r2SCAN+rVV10 run on intermetallic Pt2NiRu5 in I4/mmm, in the Co2NiRu5 lattice finished: density of states within about 0.2 eV of the Fermi level = 1.079 states/eV per atom
DFT (r2SCAN) run on CaZnAsN in P4/nmm finished: volume = 17.2 Å³/atom
MACE-MPA-0 (machine-learned potential) run on pyrochlore Lu2V2O7 in Fd-3m, +1.2% strain applied along the [110] axis (remark: without LO-TO splitting) finished: highest zone-center phonon = 649 cm-1
DFT (PBEsol) run on CdHg2Zn3Se6 in P3m1 finished: shear modulus (Hill average) = 19.23 GPa, Young's modulus (Hill average) = 51.80 GPa, elastic constant C11 = 83.27 GPa, elastic constant C12 = 40.36 GPa, elastic constant C13 = 39.80 GPa, elastic constant C33 = 103.2 GPa
OFR2 run on intermetallic Zr5Zn in P-62m finished: volume = 21.3 Å³/atom
SevenNet-l3i5+D3(BJ) (machine-learned potential) run on MgCd2ZnTe4 in R3m finished: bulk modulus = 40 GPa
DFT (LDA) run on ZrIrRhIn in I-4m2 finished: volume = 16.4 Å³/atom
rVV10 run on 1T-SnSe2 in P-3m1, +1.5% shear strain between [11-20] and [1-100] (remark: doubtful: the gap is so narrow that the bands may be crossed or inverted) finished: calculated band gap = 0.09 eV [measured: unstrained SnSe2 (1T layered hexagonal (trigonal), P-3m1): band gap = 1.21 eV (77.6 K, scanning tunneling spectroscopy)]
DFT (PBEsol) run on intermetallic BaPdAu2 in R-3m finished: formation energy = -0.49 eV/atom
PET-MAD-S 1.6+D3(BJ) (machine-learned potential) run on ordered SnS0.5Se1.5 in C2/m finished: volume = 25.4 Å³/atom
DFT (PBEsol) run on magnesium platinum palladium silicide MgPtPdSi in F-43m finished: bulk modulus = 164 GPa
hybrid DFT (HSE06) run on Hf2ZrVN4 in Pmm2 finished: density of states within about 0.2 eV of the Fermi level = 0.364 states/eV per atom
hybrid DFT (HSE06) run on Mg3Pt2Au in P4/mmm, -0.75% biaxial strain in the (110) plane finished: calculated band gap = 0.00 eV
DFT (LDA) run on zinc thallium selenide ZnTl2Se4 in I-42m (remark: doubtful: it includes the strain energy of another functional's geometry) finished: formation energy = -0.27 eV/atom
DFT (r2SCAN) run on zirconium tantalum silicide ZrTaSi in I4/mmm finished: density = 9.159 g/cm³, mean distance to the nearest neighbour = 2.751 Å, lattice constant a = 3.844 Å, lattice constant c = 14.73 Å, shortest distance from Ta to another atom = 2.718 Å
DFT (r2SCAN) run on silver aluminum oxide AgAlO2 in P63/mmc, +1% strain applied along the [0001] axis finished: mean transverse strain = -0.155 %